Computed values

hexagonal AlCuO₂ [#194], lattice fixed to that of ScCuO₂ by DFT-PBE -> static dielectric constant 21.4; vs measured: unstrained AlCuO2 (R-3m): static permittivity = 9.3 (single crystal, in the basal plane, infrared reflectance and fringe fit)